DFT results

Cr7C3 (Pnma) / OFR2 / spin moment of Cr 0.00 μB
CrF3 (R-3c) / vdW-DF2 / spin moment of Cr 2.35 μB; vs experiment: ordered moment = 3 μB (rhombohedral VF3 type, for Cr, neutron diffraction)
spinel MgCr2O4 / B3LYP / spin moment of Cr 2.46 μB; vs experiment: ordered moment = 2.2 μB (spinel, for Cr)
uvarovite garnet Ca3Cr2Si3O12 / vdW-DF2 / spin moment of Cr 2.43 μB
rock-salt CrN (Fm-3m) / rVV10 / spin moment of Cr 2.07 μB; vs experiment: ordered moment = 2.4 μB (for Cr, in the orthorhombic phase below the Néel point, by neutron diffraction)
delafossite PdCrO2 / revPBE / spin moment of Cr 2.27 μB; vs experiment: ordered moment = 2.2 μB (delafossite, single crystal, for Cr, 2 K, single-crystal neutron diffraction)
CrSb2 (Pnnm) / AM05 / spin moment of Cr 2.41 μB; vs experiment: ordered moment = 1.94 μB (marcasite/loellingite type, for Cr, 4 K, neutron diffraction)
Cr2GaC (P63/mmc) / vdW-DF3-opt2 / spin moment of Cr 0.46 μB